{"compound": "Mg2CaS3", "space_group": "P-3m1, #164", "method": "PBEsol on HSE06 bands+SOC", "electron mobility averaged over all directions at 300 K [cm²/(V s)]": 65.19, "electron mobility perpendicular to the c axis at 300 K [cm²/(V s)]": 65.30, "300 K electron mobility along the crystallographic c-axis [cm²/(V s)]": 64.97}
{"compound": "Al6PAs5", "space_group": "C222", "method": "PBEsol+D3", "hole effective mass m_h* harmonically averaged over directions [m0]": 0.250}
{"compound": "Pt3Ir", "space_group": "Cmmm, #65", "method": "HSE06", "V/N [Å³ per atom]": 14.8}
{"compound": "ScAlF6", "space_group": "Fm-3m", "method": "HSE06", "remark": "doubtful", "hole effective mass m_h* harmonically averaged over directions [m0]": 2.888}
{"compound": "In2GaNaBr6", "space_group": "R-3, #148", "method": "PBEsol", "low-frequency dielectric constant": 16.3}
{"compound": "FeCo2Sn4", "space_group": "I4/mmm", "method": "MACE-MPA-0 (machine-learned potential)", "V/N [Å³ per atom]": 17.7}
{"compound": "cubic FeSrO3", "system": "-3% equibiaxial strain in (110)", "method": "PBEsol", "remark": "without LO-TO splitting", "highest-frequency Γ mode without LO–TO splitting [cm^-1]": 642, "expt.": "unstrained FeSrO3 (cubic perovskite, Pm-3m): highest zone-centre phonon 559 cm⁻¹ (300 K, far-infrared ellipsometry)"}
{"compound": "Rh2Y2Mg", "space_group": "Immm, #71", "system": "under an applied pressure of 6 GPa", "method": "HSE06", "remark": "without LO-TO splitting", "highest-frequency Γ mode without LO–TO splitting [cm^-1]": 352}